Simulation summary

Q: What does PBE give for the (0001) surface of β-Si3N4 in P63/m (5.9 Å film)?
A: The calculated direct band gap is 2.260 eV.
Experimentally, bulk Si3N4 (cubic spinel, Fd-3m) has a band gap of 4.8 eV (powder, soft X-ray absorption and emission spectroscopy).

Task: estimate the PBE result for HfTiN in Pmn21, orthorhombic.
Answer: DOS within ~0.2 eV of EF 0.450 states/eV per atom

Q: What does WC give for the (010) surface of TiGeO4 in Cmmm (12.9 Å film)?
A: The ionization energy is 7.72 eV.

Q: What does PBEsol give for the (001) face of baddeleyite TiO2 (t_film = 7.4 Å)?
A: The ionization energy is 7.73 eV.
In experiments on TiO2 (P42/mnm), the ionisation energy is 7.57 eV (single crystal, (001) face, UPS work function plus XPS valence-band edge).

Task: estimate the PBEsol result for a neutral Si vacancy in Ti2SiGe in P-6m2 (36-atom cell).
Answer: average displacement of first-nearest-neighbor atoms away from the defect site -0.164 angstrom and maximum atomic displacement in the host lattice 0.207 angstrom

Task: estimate the PBE result for a 2D slab of HfZrSn2N4Cl4 (remark: doubtful).
Answer: electron affinity 5.97 eV

Task: estimate the SevenNet-0 (machine-learned potential) result for Pd on the Co site (Pd_{Co}) in B20 CoGe in P213, cubic (1 in every 16 substituted).
Answer: substitution energy 0.00 eV

Task: estimate the MACE-MPA-0 (machine-learned potential) result for the (001) face of RuCo in P2/m, monoclinic (t_film = 19.1 Å).
Answer: surface formation energy 2.14 J m⁻²

Task: estimate the LDA result for a 2D slab of NaTiWO4 in P3m1, trigonal (2-layer slab).
Answer: DOS within ~0.2 eV of EF 0.471 states/eV per atom, electron spin polarization in an energy window around EF 27.43 % and largest local magnetic moment (spin contribution) 0.557 Bohr magnetons

Task: estimate the MACE-MPA-0 (machine-learned potential) result for ScTaO4 in C2/m, monoclinic.
Answer: modulus of rigidity (Hill average) 56.58 GPa, polycrystalline Young's modulus (Hill) 151.7 GPa, polycrystalline Poisson's ratio ν (Hill average) 0.341, polycrystalline longitudinal sound velocity 6.399 km/s, speed of sound (shear waves, polycrystal) 3.147 km/s and elastic Debye temperature θD 436.1 K

Task: estimate the SCAN result for face-centered cubic Ag.
Answer: average volume per atom 16.9 Å³/atom
Experimentally, Ag (Fm-3m) has a volume of 17.06 Å³/atom (diffraction).

Task: estimate the PBEsol result for NiFe in C2, monoclinic.
Answer: net spin moment 1.60 μB/atom
Experiment gives Fe0.5Ni0.5 (alloy, Fm-3m) a saturation moment per atom of 1.56 μB (single crystal, 300 K, disordered, volume magnetization).

Q: What does PBE give for the (001) face of low-temperature Ni3Sn2 (t_film = 16.4 Å)?
A: The surface formation energy is 1.12 J m⁻².

Task: estimate the PBEsol result for the (0001) face of Zn2Ti3O8 in R-3m, rhombohedral (t_film = 4.7 Å).
Answer: calculated direct band gap 2.605 eV

Task: estimate the HSE06@PBE result for the (100) face of Al2SeS in Pmn21, orthorhombic (t_film = 9.4 Å).
Answer: calculated direct band gap 1.977 eV

Task: estimate the r2SCAN result for pyrite CuS2.
Answer: heat of formation -0.21 eV atom⁻¹